Within BEEF-vdW, ordered Zr₀.₅Ti₀.₅Te₂ in P2/m (remark: without LO-TO splitting) is found to have a highest optical phonon frequency at Γ of 232 cm⁻¹. MgGa2SiN4 in I-42m (+1.5% biaxial strain in the (001) plane) was studied in r2SCAN, where its cell volume per atom equals 11 Å³/atom. Within r²SCAN+rVV10, MoHfS₃Te in P3m1 (biaxially strained by +1.6% in the (0001) plane, cell otherwise fixed) is found to have a frequency of the lowest Γ-point optical mode (negative values denote imaginary frequencies) of 22.34 cm⁻¹. ZnRu₂P in P4/mmm was studied in PET-MAD-S 1.6 (machine-learned potential), where its frequency of the lowest Γ-point optical mode (negative values denote imaginary frequencies) equals 97.17 cm⁻¹. PtRbO₆Cl in P312 (-1% uniaxial strain parallel to [0001]) was studied in PBEsol, where its energy difference ΔE with respect to the unstrained lattice equals 0.288 meV atom⁻¹ and its uniaxial stress (+ tensile, − compressive) equals -0.628 GPa. Within PBEsol, Ta2Si3Ge5 in R3m is found to have a DOS near E_F (about ±0.2 eV) of 0.569 states/eV per atom. Within LDA, MgZn4 in I4/m is found to have a cell volume per atom of 15 Å³/atom. Within LDA, ZnNi₄Zr in F-43m is found to have an E_form of -0.5 eV atom⁻¹. Within MS-PBEl, VMg₄PAs₆ in Cm (remark: doubtful: the gap is so narrow that the bands may be crossed or inverted) is found to have a computed energy band gap of 0.1 eV. ordered Cd₀.₂Zn₀.₈Se₀.₄Te₀.₆ in R3m (+1% uniaxial strain parallel to [1-100]) was studied in PET-OMat-S (machine-learned potential), where its energy difference ΔE with respect to the unstrained lattice equals 0.495 meV atom⁻¹ and its uniaxial stress (+ tensile, − compressive) equals 0.553 GPa. Within HSEsol, MgLaPt2P2 in P-3m1 is found to have a C33 of 129.8 GPa, a C44 of 25.73 GPa, a Poisson's ratio from the Hill-averaged bulk and shear moduli of 0.366, a v_L (polycrystal) of 4.248 km/s, a v_t (polycrystal) of 1.952 km/s and a θ_D from the mean sound velocity of 248.8 K. Within BLYP, YLi₂RbCl₆ in R-3 is found to have a mean electronic dielectric constant ε_∞ of 2.488, a mean long-wavelength refractive index of 1.577 and an extraordinary minus ordinary refractive index of -0.093. Within r2SCAN, BiLiSr in P-6m2 is found to have a mass per unit volume of 5.521 g/cm^3, a mean NN distance of 3.038 Å, a lattice parameter a of 4.777 Å, a cell parameter along the c axis of 4.620 Å and an average Li-site bond length (3 nearest neighbors) of 2.758 Å. Within PBEsol on HSE06 bands + SOC, CaSe₂ in I4/mcm is found to have a directionally averaged electron mobility at 300 K of 38.81 cm2/V·s, a basal-plane electron mobility at 300 K of 52.85 cm2/V·s, an electron mobility parallel to c at 300 K of 10.74 cm2/V·s, a directionally averaged hole mobility at 300 K of 87.58 cm2/V·s, a hole drift mobility μ_p (⊥ c, T = 300 K) of 116.3 cm2/V·s and a μ_h,c (300 K) of 30.07 cm2/V·s. InBPSb in R3m was studied in MACE-MPA-0+D3(BJ) (machine-learned potential), where its frequency of the lowest Γ-point optical mode (negative values denote imaginary frequencies) equals 63.81 cm⁻¹. ordered LiBa₀.₅Ca₀.₅As in P-3m1 was studied in RPA@r²SCAN, where its E_form equals -1.2 eV atom⁻¹. Within PBEsol, ordered In₀.₅Ga₀.₅Sb₀.₇₅As₀.₂₅ in P3m1 is found to have a computed energy band gap of 0.0 eV. Within r2SCAN, 9R-zinc monosulfide in R3m is found to have a frequency of the lowest Γ-point optical mode (negative values denote imaginary frequencies) of 66.00 cm⁻¹, a mean electronic dielectric constant ε_∞ of 5.398, a mean long-wavelength refractive index of 2.323 and an extraordinary minus ordinary refractive index of 0.016. In experiments on ZnS (phase not stated), the electronic permittivity is 5.13 (single crystal, square of refractive index extrapolated to long wavelength, prism refraction) and the refractive index is 2.356 (298 K). In experiments on ZnS (wurtzite, P63mc), the size of the birefringence is 0.02. GaRbGeBr₂Cl₄ in C2 was studied in PBEsol, where its mass per unit volume equals 3.133 g/cm^3, its mean NN distance equals 2.537 Å, its lattice parameter a equals 6.805 Å, its length of lattice vector b equals 11.34 Å, its cell parameter along the c axis equals 7.288 Å and its conventional-cell β equals 93.94 deg. Within rVV10, ordered In₀.₂₅Ga₀.₅Al₀.₂₅Sb in I-42m is found to have a Hill shear modulus of 23.93 GPa, an E_VRH of 60.48 GPa, a C11 of 64.67 GPa, a C12 of 31.35 GPa, a C13 of 31.67 GPa and a C33 of 65.26 GPa. Within PBEsol, Al₃Hg₃S₃I₂Br in P31m is found to have a CBM effective mass of 0.24 m0. Hf₂MgC in P6₃/mmc was studied in r2SCAN, where its E_form equals -0.6 eV atom⁻¹. α-quartz germanium(IV) oxide in P3₁21 (-1.6% uniaxial strain parallel to [1-100]) was studied in r2SCAN (remark: without LO-TO splitting), where its highest optical phonon frequency at Γ equals 944 cm⁻¹. Measurements on unstrained GeO2 (P3121) find a highest zone-centre phonon of 960 cm⁻¹ (Raman). Within PBEsol+D3(BJ), MgCa₃C₆ in Pm (remark: doubtful: it includes the strain energy of another functional's geometry) is found to have a mixing energy relative to Mg₂C₃ and Ca₂C₃ in the Pnnm structure of 11.78 meV atom⁻¹.